When ZrSeS [P3m1] is calculated with revPBE+D3, the calculated lowest direct bandgap is 1.12 eV.

Experiment gives Nd2Zr2O7 (Fd-3m) a volume of 13.86 Å³/atom (diffraction). We ran SCAN on Nd2Zr2O7 [Fd-3m] and found that its average volume per atom is 13.9 Å3/atom.

We ran optB86b-vdW on Aurivillius-phase SrBi$_{2}$Nb$_{2}$O$_{9}$ [Cmc2$_{1}$] (remark: without LO-TO splitting) and found that its highest Γ-point phonon frequency is 863 1/cm.

When Ba$_{2}$BiFeS$_{5}$ [Pnma] is calculated with r²SCAN, the energy of cohesion is 4.30 eV atom⁻¹.